## Ta3ZrY4As4 in C2/m
r²SCAN results
remark: doubtful
electronic DOS in a window of about ±0.4 eV centered on the Fermi energy: 0.630 states/eV per atom
ΔH_mix relative to YZrAs (I4/mmm) and YTaAs (I4/mmm): 8.572 meV atom⁻¹

## HgI in Cmme
r²SCAN+D3(BJ) results
remark: doubtful: it relaxed to a cell whose proportions differ from the given one's by over 8%
mean atomic volume: 38.3 Å3/atom
experimental value: HgI (I4/mmm): volume = 35.39 Å³/atom (diffraction)

## Cs2SnBrI3 in Immm
r²SCAN+D3(BJ)-ATM results
mean atomic volume: 48.7 Å3/atom

## Ta2Rh2In in I4/mmm
GGA-PBEsol results
ρ_0λ within the basal plane: 13.54 10⁻¹⁶ Ω m²
ρλ along the c-axis: 13.32 10⁻¹⁶ Ω m²
ν (Hill average): 0.395

## AuCu3 in I4/mmm
AM05 results
electronic DOS in a window of about ±0.2 eV centered on the Fermi energy: 0.284 states/eV per atom
mean carrier speed at the Fermi energy: 10.31 10⁵ m/s

## GaAuCa4 in P4/mmm, in the unit cell of Sr4AuGa
SG4 results
electronic DOS in a window of about ±0.2 eV centered on the Fermi energy: 0.752 states/eV per atom

## RuZrN in P4/nmm
HSE results
heat of formation: -1.12 eV/atom

## Ga3AlAs2Sb2 in Pmm2, -0.8% biaxial strain in the (100) plane
TASK results
theoretical E_gap: 0.97 eV

## In2GaZnAu4Ba2 in C222
GGA-PBEsol results
heat of formation: -0.52 eV/atom

## hexagonal CdSe
r²SCAN results
lattice thermal conductivity (κ_xx + κ_yy + κ_zz)/3 at room temperature: 8.016 W/m-K
300 K lattice thermal conductivity (LTC) transverse to the c axis: 7.767 W/m-K
lattice thermal conductivity in the c direction at room temperature: 8.514 W/m-K
average lattice thermal conductivity of the isotopically pure crystal at room temperature: 8.221 W/m-K
experimental value: thermal conductivity = 0.09 W/(cm K) (wurtzite, 300 K), thermal conductivity = 6.2 W/(m K) (hexagonal, point group 6mm, single crystal, in the basal plane, 293 K), thermal conductivity = 6.9 W/(m K) (hexagonal, point group 6mm, single crystal, along c, 293 K)

## PbCaSe2 in P4/mmm
GGA-PBEsol results
heat of formation: -1.28 eV/atom

## ferroelectric LiNbO3 in R3c, +2.4% uniaxial strain along [0001], other dimensions held
PET-OMat-S (machine-learned potential) results
strain energy per atom: 3.869 meV atom⁻¹
axial stress under uniaxial loading (tensile positive): 4.720 GPa